{"compound": "monoclinic gallium sesquioxide", "method": "r2SCAN+rVV10", "formation energy [eV/atom]": -2.15, "observed": "formation enthalpy = -259.9 kcal/mol, or -2.254 eV/atom (298 K)"}
{"compound": "β-Mn-type Pd3Ag2S", "method": "r2SCAN", "bulk modulus [GPa]": 124}
{"compound": "cubic Laves phase HoAl2", "method": "r2SCAN", "formation energy [eV/atom]": -0.58}
{"compound": "Si: silicon with 1 N and 2 O added, and 2 Si removed, in charge state −1, structure ab844a", "method": "PBEsol", "energy from the start [eV]": -0.23}
{"compound": "Ba3 O5 Se1 Y2", "space_group": "P4/mmm, No. 123", "method": "HSE06", "calculated least direct gap [eV]": 3.71}
{"compound": "pyrochlore LHO", "space_group": "Fd-3m, No. 227", "method": "HSE06", "calculated least direct gap [eV]": 5.98}
{"compound": "Bi2 Pb7 Te10", "space_group": "R-3m, No. 166", "method": "r2SCAN", "density [g/cm³]": 7.71, "energy above competing phases [meV/atom]": 34, "cohesive energy [eV/atom]": 2.88, "states at Fermi level [per eV per atom]": 0.05}
{"compound": "Ir1 P1 Rh1", "space_group": "F-43m, No. 216", "method": "r2SCAN", "net magnetic moment [μB/atom]": 0.00}
{"compound": "fluorite-type lanthanum dihydride", "method": "PBE", "density [g/cm³]": 5.16, "energy above competing phases [meV/atom]": -15, "cohesive energy [eV/atom]": 3.55, "states at Fermi level [per eV per atom]": 0.33, "observed": "density = 5.14 g/cm³ (fcc)"}
{"compound": "C1 Mo1 Y1", "space_group": "C2/m, No. 12", "method": "r2SCAN", "volume [Å³/atom]": 16.2}
{"compound": "Ga1 La1 Sr1(010) surface", "space_group": "Cmcm, No. 63", "method": "PBE", "surface energy [J/m2]": 0.30}
{"compound": "permanganate of potash (KMnO4)", "space_group": "Pnma, No. 62", "method": "r2SCAN+U", "density [g/cm³]": 2.80, "energy above competing phases [meV/atom]": 105, "observed": "density = 2703 kg/m³, or 2.703 g/cm³ (orthorhombic, 298 K)"}
{"compound": "OV⁰ defect in cubic SiC strained by (−1, −1, 0)% with isotopic abundances of 1.13% for ¹³C and 0.5% for ²⁹Si", "method": "r2SCAN hyperfine tensors in a cluster-correlation expansion", "Ramsey time T2* [µs]": 3.24, "Hahn-echo time T2 [ms]": 2.74}
{"compound": "Co2 I1 Pr2 Si2", "space_group": "P-4m2, No. 115", "method": "r2SCAN, for its lowest face", "work function [eV]": 4.64}
{"compound": "Cs1 O8 Sc1 W2", "space_group": "P-3m1, No. 164", "method": "r2SCAN", "volume [Å³/atom]": 20.0}
{"compound": "MnVO5", "space_group": "Cm", "method": "r2SCAN+U", "remark": "the magnetic order is undecided", "net magnetic moment [μB/atom]": 0.29}
{"compound": "B2 Rh3 Tl1(10-11) surface", "space_group": "P-6m2, No. 187", "method": "r2SCAN+rVV10", "surface energy [J/m2]": 1.89}
{"compound": "HKMG stack (VN gate, 2.1 nm HfO2, 0.7 nm SiO2 interlayer) with 2 Al at the cap plane, 3 atom(s) missing from the O plane, 4 missing from the contact plane and 1 O present in the second plane", "method": "PBE", "threshold voltage [V]": 0.392, "log10 of the gate leakage [A/cm²]": -5.75, "channel charge [10¹²/cm²]": 4.26, "effective work function [eV]": 4.60, "work of separation [J/m²]": 5.92}
{"compound": "HfO2: monoclinic HfO2 with 4 O added, structure a7abc1", "method": "PBEsol", "energy from the start [eV]": 0.60}
{"compound": "antiferroelectric orthorhombic lead hafnium oxide", "method": "r2SCAN", "formation energy [eV/atom]": -2.76}
{"compound": "Br1 La1 N1", "space_group": "C2/m, No. 12", "method": "r2SCAN+D4", "volume [Å³/atom]": 24.0}
{"compound": "CsCu4Sb2", "space_group": "P63/mmc", "method": "r2SCAN+rVV10", "volume [Å³/atom]": 21.9}
{"compound": "Ge1 Hg2 O4", "space_group": "Fddd, No. 70", "method": "r2SCAN", "net magnetic moment [μB/atom]": 0.00}
{"compound": "fcc protactinium metal", "method": "PBE", "formation energy [eV/atom]": -0.02}
{"compound": "Ca2 Ni3 O8", "space_group": "C2/m, No. 12", "method": "r2SCAN+U", "density [g/cm³]": 4.44, "energy above competing phases [meV/atom]": 22}
{"compound": "0.9-micron Ga2AsP layer with 1.5E16/cm³ doping", "method": "diode avalanche simulation with ionisation coefficients from HSE06-matched PBE bands and PBE phonons", "breakdown voltage [V]": 39.2}
{"compound": "Al1 Cu2 Ga1 Se4", "space_group": "I-4, No. 82", "method": "r2SCAN+rVV10", "net magnetic moment [μB/atom]": 0.00}
{"compound": "Ac2O2Te", "space_group": "I4/mmm", "method": "r2SCAN+rVV10", "density [g/cm³]": 8.38, "energy above competing phases [meV/atom]": -244, "cohesive energy [eV/atom]": 6.50}
{"compound": "Ba2 Cr1 O5", "space_group": "C2/m, No. 12", "method": "r2SCAN", "formation energy [eV/atom]": -2.62}
{"compound": "Al4 As1 Ni5", "space_group": "P4/mmm, No. 123", "method": "r2SCAN", "formation energy [eV/atom]": -0.50}
{"compound": "Ru1 Sn1", "space_group": "P6/mmm, No. 191", "method": "r2SCAN", "remark": "the magnetic order is undecided", "net magnetic moment [μB/atom]": 0.00}
{"compound": "beryllium aluminium oxide (BeAl2O4)", "space_group": "Fd-3m, No. 227", "method": "HSE06", "calculated band gap [eV]": 8.64, "observed": "BeAl2O4 (Pnma): band gap = 9.0 eV (single crystal, 300 K, estimate from VUV reflection and luminescence excitation spectra)"}